HISS predicts that I on the Te site (12-fold site) in Pd$_{20}$Te$_{7}$ (space group R-3, rhombohedral) (1 out of 14) has a density of states within about 0.4 eV of the Fermi level of 0.298 states/eV per atom.
BEEF-vdW predicts that Ca$_{2}$Cu (space group Pnma, orthorhombic) (remark: doubtful: it includes the strain energy of another functional's geometry) has an energy of formation of -0.12 eV per atom.
DFT-PBEsol predicts that Ag$_{5}$Cu$_{4}$(10-10) (space group P31m, trigonal) (d$_{slab}$ = 4.1 Å) has a work function of 4.44 eV.
SevenNet-l3i5+D3(BJ) (machine-learned potential) gives MgS2C2O6F6 (space group R-3) a lowest optical phonon at the zone centre (negative if imaginary) of 46.05 cm⁻¹.
DFT-r2SCAN predicts that MgHf$_{3}$N (space group R-3m, rhombohedral) has a volume of 17.5 Å³ per atom.
DFT-r2SCAN predicts that Ru substituting for Ir (next to 4 Ir and 8 Nb) in Nb3Ir4Zn (space group P4/mmm) (1 in 16) has a lattice constant a of 2.894 Å, a lattice constant c of 14.62 Å, a mean distance from the doped site to its 12 nearest neighbours of 2.821 Å and a change in volume per atom of -0.008 %.
DFT-r2SCAN predicts that a (110) film of Ta$_{3}$Pt$_{4}$ (≈7 Å thick, Ta → Mo substitution at the outermost Ta sites) has a density of states within about 0.2 eV of the Fermi level of 0.763 states/eV per atom, a spin polarisation near the Fermi level of -0.28 % and a largest spin moment on one atom of 1.216 μB.
DFT-PBEsol predicts that Ti on the In site in CsCl-type PdIn (1 out of 16) has a substitution energy of -0.11 eV.
DFT-PBEsol predicts that Ga on the Sn site in Heusler MnCo$_{2}$Sn (12.5% Ga doping) has a density of states within about 0.4 eV of the Fermi level of 0.480 states/eV per atom, a spin polarisation near the Fermi level of 49.15 %, a net spin moment of the cell of 39.2 μB and a largest spin moment on one atom of 3.190 μB.
SevenNet-l3i5+D3(BJ) (machine-learned potential) gives Rh on the Ti site in 1T-TiS$_{2}$ (space group P-3m1, trigonal) (1 out of 9) a substitution energy of 3.35 eV.
DFT-HSE06 predicts that P on the O site (4-fold site) in SrPuO$_{4}$ (space group R-3m, rhombohedral) (1 out of 16) (remark: doubtful: the cells may be in different spin or electronic states, so their differences needn't come from the stated change) has a density of states within about 0.4 eV of the Fermi level of 0.123 states/eV per atom, a spin polarisation near the Fermi level of 51.58 % and a largest spin moment on one atom of 2.667 μB.
SevenNet-l3i5 (machine-learned potential) gives BiO$_{2}$ (space group C2/c, monoclinic) a volume of 14.9 Å³ per atom. In the lab, it shows a volume of 13.98 Å³/atom (diffraction).